CsAuO (Cmcm) by GW (G0W0 from LDA) => theoretical VBM–CBM gap 2.54 eV
indium metal (In) (R-3m) by DFT (PBEsol) => average volume per atom 25.6 Å³/atom; vs expt.: In (I4/mmm): volume = 26.14 Å³/atom (diffraction)
CuNiAl (Pmmm) by DFT (PBEsol) => lowest zone-center optical phonon frequency (negative if imaginary) 93.65 cm⁻¹
wurtzite indium mononitride by DFT (PBEsol) => bulk elastic modulus 136 GPa; vs expt.: bulk modulus = 140 GPa (wurtzite, X-ray)
Li2CdSiS4 (I-4), -3% uniaxial deformation along [001] by HSE06@PBE => theoretical lowest direct band-gap energy E_dir 4.346 eV; vs expt.: unstrained Li2CdSiS4 (Pmn21): band gap = 3.76 eV
BaSrHf2O6 (P4/mmm), +2% biaxial strain in the (001) plane by GW (G0W0 from PBE) => theoretical lowest direct band-gap energy E_dir 5.256 eV
titanium trialuminide (TiAl3) (P4/mmm) by DFT (PBEsol) => average volume per atom 16.1 Å³/atom
ordered Ge0.25Si0.75 (R3m), (0001)-plane biaxial strain: -3% by PET-OMat-S (machine-learned potential) => lowest zone-center optical phonon frequency (negative if imaginary) 90.13 cm⁻¹
carbon (C) (R-3m), (0001)-plane biaxial strain: +0.8% by DFT-LDA => theoretical VBM–CBM gap 0.00 eV; vs expt.: unstrained C (diamond, Fd-3m): band gap = 5.48 eV (CVD)
AgAl (P-6m2), +1.6% uniaxial deformation along [0001] by DFT (PBEsol) => DOS near E_F (about ±0.2 eV) 0.263 states/eV per atom, mean Fermi speed 9.788 10⁵ m/s, axial stress under uniaxial loading (tensile positive) 2.110 GPa
TaCo2Cu (P3m1) by DFT (PBEsol) => average volume per atom 12.8 Å³/atom
CsHgSb (P6_3/mmc) by mBJ => theoretical VBM–CBM gap 0.00 eV
Cd6SeSTe4 (C222) by DFT (r2SCAN) => formation energy from the elements -0.61 eV/atom
AuCuSnSb (P3m1) by DFT (PBE) => DOS near E_F (about ±0.2 eV) 0.435 states/eV per atom, mean Fermi speed 7.736 10⁵ m/s, isotropically averaged Drude plasma energy 6.782 eV, free-carrier plasma energy in the ab plane 7.153 eV, Drude plasma energy ħω_p along the c axis 5.969 eV, bulk resistivity × MFP, directional mean 10.88 10⁻¹⁶ Ω m²
BaSrTi2O6 (I4mm), -2.4% biaxial strain in the (001) plane by DFT (PBEsol) => CBM effective mass 0.57 m0
zinc-blende tin antimonide by vdW-DF-cx => DOS near E_F (about ±0.2 eV) 1.046 states/eV per atom, mean Fermi speed 4.557 10⁵ m/s
AuP, sheet by DFT (PBE) (remark: doubtful) => density of states at the Fermi level 0.502 states/eV per atom
Sr2SnTiO6 (P4/mmm) by SevenNet-0 (machine-learned potential) => average volume per atom 13.1 Å³/atom
Gd3Fe11Si4 (P6/mmm) by PBE+U => net spin moment 0.13 μB per atom
CoPd2Ni3 (Amm2), -2.4% biaxial strain in the (001) plane by DFT (PBE) => DOS near E_F (about ±0.2 eV) 1.353 states/eV per atom, spin polarization ratio near the Fermi energy -75.46 %, maximum atom-resolved spin moment 1.890 μ_B, strain energy per atom 9.173 meV per atom, mean in-plane stress (negative in compression) -5.262 GPa
ordered GaSe0.25S0.75 (P3m1), (0001)-plane biaxial strain: +0.5% by PET-OMat-S+D3(BJ) (machine-learned potential) (remark: without LO-TO splitting) => top zone-centre optical mode 343 cm⁻¹
SnSi3 (R3m), +1% uniaxial strain along [11-20] by DFT (PBEsol) => unit-cell parameter a 4.035 angstrom, lattice parameter c 19.83 angstrom, mass density 3.593 g/cc, average nearest-neighbor distance 2.412 angstrom, shortest Si–X distance (X in the first shell) 2.343 angstrom, distance from silicon to the furthest atom in its first coordination sphere 2.595 angstrom
SnSi2O6 (C2), -1% uniaxial deformation along [100] by DFT (PBE) => strain energy per atom 0.285 meV per atom, axial stress under uniaxial loading (tensile positive) -0.431 GPa
Ni2AuBi (Fm-3m) by revPBE => DOS near E_F (about ±0.2 eV) 0.620 states/eV per atom, mean Fermi speed 4.593 10⁵ m/s